Compound  Symmetry  Functional  Volume [Å3/atom]  lab value
intermetallic CuAl  P-6m2  PET-OMat-S (machine-learned potential)  15.8  CuAl (C2/m): volume = 14.03 Å³/atom (diffraction)